First-principles data

HgLi2SiSe3Te [Cm] / GGA-PBEsol / a-axis length 8.352 angstrom / unit cell dimension b 8.176 angstrom / lattice parameter c 7.105 angstrom / theoretical density 5.049 g/cc / mean nearest-neighbor separation 2.420 angstrom
AgCu2Al4 [R-3m], at 8 GPa / r²SCAN / a-axis length 2.727 angstrom / lattice parameter c 45.20 angstrom / theoretical density 5.867 g/cc / mean nearest-neighbor separation 2.595 angstrom / shortest Ag–neighbor distance in the first coordination shell 2.690 angstrom / maximum first-shell bond length around silver 2.727 angstrom
Ti4SnC2Se [P-6m2] / r²SCAN / a-axis length 3.218 angstrom / lattice parameter c 12.69 angstrom / theoretical density 6.030 g/cc / mean nearest-neighbor separation 2.314 angstrom
NiCo2Ru [Cm], at 4 GPa / GGA-PBEsol / a-axis length 8.238 angstrom / unit cell dimension b 2.498 angstrom / lattice parameter c 4.317 angstrom / theoretical density 10.54 g/cc / mean nearest-neighbor separation 2.456 angstrom / shortest Ru–neighbor distance in the first coordination shell 2.480 angstrom
Co2Ti4ScY [Pm], at 2.5 GPa / r²SCAN / a-axis length 5.916 angstrom / unit cell dimension b 3.105 angstrom / lattice parameter c 7.698 angstrom / theoretical density 5.295 g/cc / mean nearest-neighbor separation 2.467 angstrom / shortest Ti–neighbor distance in the first coordination shell 2.384 angstrom
KNbO3 [Amm2], at 7.5 GPa / HSE / a-axis length 3.920 angstrom / unit cell dimension b 5.592 angstrom / lattice parameter c 5.605 angstrom / theoretical density 4.865 g/cc / mean nearest-neighbor separation 2.062 angstrom / shortest Nb–neighbor distance in the first coordination shell 1.876 angstrom; vs experiment: KNbO3 (orthorhombic, Amm2) at ambient pressure: density 4.617 g/cm³; KNbO3 (perovskite, Amm2): a = 4.007 Å (on the paper's own axes)
TiBi2CaO6 [R3], at 4 GPa / HSE / a-axis length 5.738 angstrom / lattice parameter c 14.22 angstrom / theoretical density 7.397 g/cc / mean nearest-neighbor separation 2.056 angstrom / shortest O–neighbor distance in the first coordination shell 1.884 angstrom / maximum first-shell bond length around oxygen 2.362 angstrom
Ge3Se4 [C2/m], +1.6% biaxial strain in the (010) plane / r²SCAN / a-axis length 14.72 angstrom / unit cell dimension b 3.719 angstrom / lattice parameter c 6.701 angstrom / theoretical density 5.392 g/cc / mean nearest-neighbor separation 2.645 angstrom / shortest Se–neighbor distance in the first coordination shell 2.600 angstrom
MnCaO2 [P4/mmm], spins parallel / GGA-PBEsol / a-axis length 3.804 angstrom / lattice parameter c 3.208 angstrom / theoretical density 4.544 g/cc / mean nearest-neighbor separation 2.048 angstrom
C20H10N2 [P-1], at 3 GPa / r2SCAN+D3(BJ) / a-axis length 3.542 angstrom / unit cell dimension b 12.07 angstrom / lattice parameter c 13.01 angstrom / theoretical density 1.669 g/cc / mean nearest-neighbor separation 1.169 angstrom / shortest H–neighbor distance in the first coordination shell 1.077 angstrom; vs experiment: C20H10N2 (P-1): a = 3.79, b = 12.861, c = 13.503 Å (100 K, X-ray diffraction, on the paper's own axes)
Al3In3P2N3Sb [Pmm2], +1% biaxial strain in the (100) plane / r²SCAN / a-axis length 3.885 angstrom / unit cell dimension b 10.49 angstrom / lattice parameter c 5.454 angstrom / theoretical density 4.866 g/cc / mean nearest-neighbor separation 2.157 angstrom / shortest Sb–neighbor distance in the first coordination shell 2.571 angstrom
Pt2Ru5Si2Ge2 [P3m1], at 10 GPa / r²SCAN / a-axis length 4.034 angstrom / lattice parameter c 11.10 angstrom / theoretical density 11.64 g/cc / mean nearest-neighbor separation 2.451 angstrom / shortest Pt–neighbor distance in the first coordination shell 2.537 angstrom / maximum first-shell bond length around platinum 3.082 angstrom
ZnSn2PbS4 [Pmm2] / r²SCAN / a-axis length 3.968 angstrom / unit cell dimension b 5.741 angstrom / lattice parameter c 8.450 angstrom / theoretical density 5.505 g/cc / mean nearest-neighbor separation 2.669 angstrom
ZnCd2S3 [P3m1] / GGA-PBEsol / a-axis length 3.999 angstrom / lattice parameter c 19.83 angstrom / theoretical density 4.674 g/cc / mean nearest-neighbor separation 2.430 angstrom
MgLa2BaS5 [I4/mcm] / r²SCAN / a-axis length 8.021 angstrom / lattice parameter c 13.96 angstrom / theoretical density 4.435 g/cc / mean nearest-neighbor separation 2.655 angstrom / shortest Ba–neighbor distance in the first coordination shell 3.446 angstrom / maximum first-shell bond length around barium 3.491 angstrom
Mn5B2 [C2/c], +2% uniaxial strain along [010] / GGA-PBEsol / a-axis length 11.17 angstrom / unit cell dimension b 4.460 angstrom / lattice parameter c 5.186 angstrom / theoretical density 7.681 g/cc / mean nearest-neighbor separation 2.035 angstrom / shortest Mn–neighbor distance in the first coordination shell 2.011 angstrom
Ge2SnSiO8 [Pmmm], +1% uniaxial strain along [001] / r²SCAN / a-axis length 2.908 angstrom / unit cell dimension b 6.256 angstrom / lattice parameter c 6.424 angstrom / theoretical density 5.968 g/cc / mean nearest-neighbor separation 1.859 angstrom / shortest O–neighbor distance in the first coordination shell 1.754 angstrom
tetragonal SrSnO3 [I4/mcm] / HSE / a-axis length 5.674 angstrom / lattice parameter c 8.215 angstrom / theoretical density 6.387 g/cc / mean nearest-neighbor separation 2.159 angstrom / shortest Sr–neighbor distance in the first coordination shell 2.598 angstrom / maximum first-shell bond length around strontium 2.837 angstrom; vs experiment: SrSnO3 (orthorhombic, Pnma): density 6.56 g/cm³ (powder, X-ray density)
Ni2CuIn2 [P-3m1], -3% biaxial strain in the (0001) plane / r²SCAN / a-axis length 4.025 angstrom / lattice parameter c 5.469 angstrom / theoretical density 8.887 g/cc / mean nearest-neighbor separation 2.494 angstrom / shortest Cu–neighbor distance in the first coordination shell 2.438 angstrom / maximum first-shell bond length around copper 2.438 angstrom
Co3Ru2Si10 [R-3m], at 2.5 GPa / r²SCAN / a-axis length 3.735 angstrom / lattice parameter c 49.34 angstrom / theoretical density 5.513 g/cc / mean nearest-neighbor separation 2.282 angstrom / shortest Co–neighbor distance in the first coordination shell 2.229 angstrom / maximum first-shell bond length around cobalt 2.316 angstrom
HfZrSe2Te2 [P-3m1], -0.5% biaxial strain in the (0001) plane / r2SCAN+D3(BJ) / a-axis length 3.852 angstrom / lattice parameter c 26.04 angstrom / theoretical density 6.776 g/cc / mean nearest-neighbor separation 2.743 angstrom / shortest Te–neighbor distance in the first coordination shell 2.878 angstrom / maximum first-shell bond length around tellurium 2.907 angstrom
ordered MnP0.25As0.75 [Pm], +2.4% uniaxial strain along [001] / GGA-PBEsol / a-axis length 5.306 angstrom / unit cell dimension b 3.267 angstrom / lattice parameter c 6.066 angstrom / theoretical density 7.508 g/cc / mean nearest-neighbor separation 2.314 angstrom / shortest P–neighbor distance in the first coordination shell 2.243 angstrom
Ga2Y2Se [R-3m], -1.5% biaxial strain in the (0001) plane / r²SCAN / a-axis length 4.048 angstrom / lattice parameter c 23.13 angstrom / theoretical density 6.013 g/cc / mean nearest-neighbor separation 2.727 angstrom / shortest Ga–neighbor distance in the first coordination shell 2.417 angstrom / maximum first-shell bond length around gallium 2.417 angstrom
gadolinium ditelluride [P4/nmm], +1% uniaxial strain along [001] / GGA-PBEsol / a-axis length 4.378 angstrom / lattice parameter c 8.935 angstrom / theoretical density 7.998 g/cc / mean nearest-neighbor separation 3.165 angstrom / shortest Gd–neighbor distance in the first coordination shell 3.200 angstrom / maximum first-shell bond length around gadolinium 3.270 angstrom
monoclinic BaBiO3 [C2/m] / HSE / a-axis length 10.61 angstrom / unit cell dimension b 6.137 angstrom / lattice parameter c 6.185 angstrom / theoretical density 7.968 g/cc / mean nearest-neighbor separation 2.246 angstrom / β (conventional cell) 125.3 °; vs experiment: a = 4.354 Å (perovskite, pseudo-cubic cell parameter of monoclinic crystal, powder x-ray diffraction, on the paper's own axes); BaBiO3 (orthorhombic): density 7.88 g/cm³
Ni2CoFe [I4/mmm], +2.4% biaxial strain in the (001) plane / r²SCAN / a-axis length 3.565 angstrom / lattice parameter c 6.996 angstrom / theoretical density 8.673 g/cc / mean nearest-neighbor separation 2.497 angstrom / shortest Ni–neighbor distance in the first coordination shell 2.497 angstrom / maximum first-shell bond length around nickel 2.521 angstrom
Zn2AgSc [Fm-3m] / GGA-PBEsol / a-axis length 6.352 angstrom / theoretical density 7.349 g/cc / mean nearest-neighbor separation 2.751 angstrom
neptunium trihydride [P-3m1], +1.2% biaxial strain in the (0001) plane / GGA-PBEsol / a-axis length 3.656 angstrom / lattice parameter c 6.471 angstrom / theoretical density 10.65 g/cc / mean nearest-neighbor separation 2.060 angstrom / shortest H–neighbor distance in the first coordination shell 1.990 angstrom / maximum first-shell bond length around hydrogen 2.458 angstrom; vs experiment: unstrained NpH3 (trigonal, P-3c1): density 9.64 g/cm³
rhombohedral perovskite CuLaO3, -2% uniaxial strain along [0001] / r²SCAN / a-axis length 5.530 angstrom / lattice parameter c 12.91 angstrom / theoretical density 7.301 g/cc / mean nearest-neighbor separation 2.052 angstrom / shortest La–neighbor distance in the first coordination shell 2.471 angstrom / maximum first-shell bond length around lanthanum 2.695 angstrom; vs experiment: unstrained CuLaO3 (R-3c): a = 5.499, c = 13.217 Å (diffraction)
Ga6ScY [P4/mmm] / r²SCAN / a-axis length 4.164 angstrom / lattice parameter c 8.316 angstrom / theoretical density 6.359 g/cc / mean nearest-neighbor separation 2.900 angstrom
In6N4PAs [P3m1], +1% biaxial strain in the (0001) plane / r²SCAN / a-axis length 3.777 angstrom / lattice parameter c 18.64 angstrom / theoretical density 6.133 g/cc / mean nearest-neighbor separation 2.239 angstrom / shortest P–neighbor distance in the first coordination shell 2.444 angstrom / maximum first-shell bond length around phosphorus 2.569 angstrom
IrMo [Pnma], -3% uniaxial strain along [001] / r²SCAN / a-axis length 9.707 angstrom / unit cell dimension b 4.464 angstrom / lattice parameter c 5.401 angstrom / theoretical density 16.36 g/cc / mean nearest-neighbor separation 2.687 angstrom / shortest Ir–neighbor distance in the first coordination shell 2.674 angstrom